First-principles data

Cu<sub>2</sub>PtRh [P4/mmm, No. 123]; GGA-PBEsol; lowest optical phonon at the zone centre (negative if imaginary): 126.7 cm⁻¹
PbCaLi<sub>2</sub>O<sub>4</sub> [I-42m, No. 121]; GGA-PBEsol; electron effective mass: 0.53 m_e
Ni<sub>3</sub>Mg<sub>2</sub>B [R-3m, No. 166], at the lattice parameters of Mg<sub>2</sub>Ni<sub>3</sub>P; GGA-PBEsol; mean distance to the nearest neighbour: 2.404 Å; mean distance from the B site to its 6 nearest neighbours: 2.287 Å
MnP-type iridium monosilicide [Pnma, No. 62]; r²SCAN; volume: 14.2 Å³/atom [lab value: volume = 13.99 Å³/atom (diffraction)]
Al<sub>2</sub>GaP<sub>3</sub> [I-4m2, No. 119]; GW (G₀W₀@PBE) (remark: doubtful: the k-mesh, or the interpolation on it, may be too coarse); theoretical band gap: 2.24 eV
NbMo3 [Cmmm]; AM05; volume: 15.7 Å³/atom
aluminum antimonide (AlSb), P = 4 GPa; HSEsol; theoretical band gap: 1.65 eV [lab value: AlSb (F-43m) at ambient pressure: band gap = 1.6 eV (300 K)]
AlScN<sub>2</sub> [P4/mmm, No. 123], uniaxial [110] strain of -1.5%, laterally clamped; GGA-PBE; theoretical smallest direct gap: 0.665 eV
palladium (Pd), P = 4 GPa; GGA-PBEsol; electron-phonon coupling constant λ: 0.331; electrons' mean free path at 300 K: 8.012 nm
Ga<sub>3</sub>NP<sub>2</sub> [I-4m2, No. 119]; GGA-PBEsol; volume: 16.8 Å³/atom
CdO [Fm-3m], -0.75% biaxial strain in the (111) plane; PBE+D3(BJ) (remark: doubtful); density of states within about 0.2 eV of the Fermi level: 0.044 states/eV per atom
A15 Nb3Sn [Pm-3n]; GGA-PBE; density of states within about 0.2 eV of the Fermi level: 1.473 states/eV per atom
Mg3ZnO4 [Cm]; PET-OMAD-S (machine-learned potential); volume: 11.9 Å³/atom
KO3Br [R3m], at 4.5 GPa; GGA-PBEsol (remark: without LO-TO splitting); highest zone-center phonon: 763 cm-1
cubic distrontium silicide [Fm-3m, No. 225]; GGA-PBEsol; density: 3.151 g/cm³; mean distance to the nearest neighbour: 3.265 Å; lattice constant a: 7.539 Å; mean distance from the Sr site to its 4 nearest neighbours: 3.265 Å
magnesium oxide (MgO); PBEsol+D3(BJ); volume: 9.1 Å³/atom [lab value: volume = 9.33 Å³/atom (diffraction)]
Al<sub>3</sub>AsSb<sub>2</sub> [P3m1, No. 156], +1.5% strain applied along the [0001] axis; PET-OMAD-S (machine-learned potential); mean lattice thermal conductivity at 300 K: 27.67 W/(m K); lattice thermal conductivity across the c axis at 300 K: 29.26 W/(m K); lattice thermal conductivity along the c axis at 300 K: 24.49 W/(m K); mean lattice thermal conductivity at 300 K with a single isotope of each element: 28.07 W/(m K)
AgMo [P4/nmm, No. 129], at the lattice parameters of ZrAg; r²SCAN; density of states within about 0.2 eV of the Fermi level: 0.877 states/eV per atom; mean Fermi velocity: 3.898 10⁵ m/s; Drude plasma energy (mean over directions): 4.800 eV; Drude plasma energy (in the basal plane): 5.046 eV; Drude plasma energy (along c): 4.264 eV; resistivity times mean free path, ρλ (mean over directions): 10.74 10⁻¹⁶ Ω m²
Ta3HfC4 [P4/mmm]; PET-OMAD-S (machine-learned potential); bulk modulus: 288 GPa
zinc blende boron nitride, +1% equibiaxial strain in (111), other strain components zero; SevenNet-0 (machine-learned potential); energy relative to the unstrained cell: 3.479 meV/atom; mean in-plane stress, positive in tension: 9.255 GPa
wurtzite cadmium selenide [P6<sub>3</sub>mc, No. 186]; PBE0; theoretical band gap: 2.05 eV [lab value: band gap = 1.75 eV (n-type)]
antifluorite sodium telluride; GW (G₀W₀@PBEsol); theoretical smallest direct gap: 3.420 eV
tungsten (W); GGA-PBEsol; density: 19.45 g/cm³; mean distance to the nearest neighbour: 2.732 Å; lattice constant a: 3.154 Å; mean distance from the W site to its 8 nearest neighbours: 2.732 Å [lab value: density = 19.3 g/cm³ (bulk), a = 3.165 Å (cubic, 293 K, asymmetric X-ray film method)]
AlB2-type hafnium diboride; GGA-PBEsol; resistivity times mean free path, ρλ (along c): 23.98 10⁻¹⁶ Ω m²
HgCdMgS<sub>3</sub> [P3m1, No. 156]; PET-OMAD-S (machine-learned potential); volume: 24.2 Å³/atom
Zn<sub>2</sub>SeTe [P-4m2, No. 115], P = 4 GPa; PET-MAD-S 1.6 (machine-learned potential); mean lattice thermal conductivity at 300 K: 18.00 W/(m K); lattice thermal conductivity across the c axis at 300 K: 18.42 W/(m K); lattice thermal conductivity along the c axis at 300 K: 17.18 W/(m K); mean lattice thermal conductivity at 300 K with a single isotope of each element: 18.96 W/(m K)
half-Heusler NiTiSi, +1.2% strain applied along the [001] axis; PET-OMat-S (machine-learned potential); mean lattice thermal conductivity at 300 K: 29.79 W/(m K); lattice thermal conductivity across the c axis at 300 K: 30.13 W/(m K); lattice thermal conductivity along the c axis at 300 K: 29.13 W/(m K); mean lattice thermal conductivity at 300 K with a single isotope of each element: 33.87 W/(m K)
gallium nitride (GaN), -2% strain applied along the [0001] axis; GGA-PBEsol; lowest optical phonon at the zone centre (negative if imaginary): 138.5 cm⁻¹; mean lattice thermal conductivity at 300 K: 235.8 W/(m K); lattice thermal conductivity across the c axis at 300 K: 235.6 W/(m K); lattice thermal conductivity along the c axis at 300 K: 236.1 W/(m K); mean lattice thermal conductivity at 300 K with a single isotope of each element: 318.0 W/(m K) [lab value: GaN (P63mc): thermal conductivity = 200 W/(m K) (single crystal, 1e+18 carriers per cm³, in the basal plane, 298 K, n-type, laser flash), thermal conductivity = 2 W/(cm K), or 200 W/(m K) (single crystal, 1e+18 carriers per cm³, along c, 298 K, n-type, laser flash); unstrained GaN (P63mc): thermal conductivity = 2 W/(cm K) (300 K)]
Ge<sub>5</sub>C<sub>3</sub> [P-43m, No. 215]; PET-OMAD-S (machine-learned potential); volume: 14.3 Å³/atom
wurtzite ZnO [P63mc], -2.4% biaxial strain in the (0001) plane; GGA-PBEsol; lattice constant a: 3.154 Å; lattice constant c: 5.340 Å; density: 5.875 g/cm³; mean distance to the nearest neighbour: 1.956 Å; shortest distance from O to its first shell of neighbours: 1.956 Å; longest distance from O to its first shell of neighbours: 1.957 Å [lab value: unstrained ZnO (P63mc): a = 3.25, c = 5.21 Å; unstrained ZnO (hexagonal, P63mc): density = 5606 kg/m³ (293 K)]
211 MAX phase AlTi<sub>2</sub>C, P = 15 GPa; GGA-PBE; density of states within about 0.2 eV of the Fermi level: 0.350 states/eV per atom
fluorite-type lutetium dihydride; LDA; density of states within about 0.2 eV of the Fermi level: 0.196 states/eV per atom; mean Fermi velocity: 7.060 10⁵ m/s